{"formula": "monoclinic TaWRu4Rh2", "sg": "C2/m", "xc": "r2SCAN", "formation energy [eV atom⁻¹]": -0.23}
{"formula": "trigonal Au3Ga2", "sg": "P-3m1", "xc": "WC", "DOS within ~0.2 eV of EF [states/eV per atom]": 0.295}
{"formula": "Sc5Cr", "sg": "Cmmm", "xc": "PBEsol", "remark": "not the ground state", "total magnetic moment per atom [μB/atom]": 0.52}
{"formula": "F", "sg": "R-3m", "xc": "LC-ωPBE", "remark": "doubtful: the result may owe much to the strain of another method's geometry", "calculated electronic band gap [eV]": 12.11}
{"formula": "Cd5STe4", "sg": "R3m", "xc": "HSE06", "remark": "doubtful: it includes the strain energy of another functional's geometry", "formation energy [eV atom⁻¹]": -0.61}
{"formula": "triclinic ZnTlAlSe3Te", "sg": "P1", "case": "-1.5% biaxial strain in the (001) plane", "xc": "GW (G₀W₀@r2SCAN)", "calculated minimum direct energy gap [eV]": 1.443}
{"formula": "Ga3AlSb4", "sg": "Amm2", "case": "+2.4% uniaxial strain along [001], other dimensions held", "xc": "HSE06", "remark": "without LO-TO splitting", "highest phonon wavenumber at q = 0 (without LO–TO splitting) [cm-1]": 320}
{"formula": "rhombohedral Ba4TeSe3", "sg": "R-3m", "xc": "N12", "electron effective mass m* [m_0]": 0.42}
{"formula": "cubic Li2MgIn", "sg": "Fm-3m", "xc": "vdW-DF-cx", "calculated electronic band gap [eV]": 0.00}
{"formula": "orthorhombic TiMoN", "sg": "Pmn21", "xc": "PBEsol", "calculated electronic band gap [eV]": 0.00}
{"formula": "trigonal VMo2Co9", "sg": "P-3m1", "xc": "PBEsol", "DOS within ~0.4 eV of EF [states/eV per atom]": 0.951, "polycrystalline shear modulus in the Voigt-Reuss-Hill approximation [GPa]": 163.2, "Hill-averaged Young's modulus [GPa]": 411.9, "highest zone-center phonon frequency of the computed cell [cm-1]": 300.2, "mixing enthalpy with respect to Pm-3m VCo3 and Pm-3m MoCo3 [meV per atom]": -0.344, "Voigt-Reuss-Hill Poisson ratio ν_VRH": 0.262}
{"formula": "tetragonal YNbO4", "sg": "I41/a", "xc": "PBEsol", "calculated minimum direct energy gap [eV]": 4.012, "lab value": "YNbO4 (monoclinic fergusonite, C2/c): band gap = 4.56 eV (powder, 300 K, diffuse reflectance)"}
{"formula": "monoclinic Hf2SnSTe5", "sg": "Cm", "xc": "rVV10", "volume [Å³/atom]": 31.5}
{"formula": "trigonal In5GaP5As", "sg": "P3m1", "xc": "PET-OMat-S (machine-learned potential)", "volume [Å³/atom]": 26.0}
{"formula": "rhombohedral GaCoF6", "sg": "R-3", "xc": "HLE17", "calculated electronic band gap [eV]": 0.00}
{"formula": "BaCuAg", "sg": "Amm2", "xc": "optB88-vdW", "DOS within ~0.4 eV of EF [states/eV per atom]": 0.435}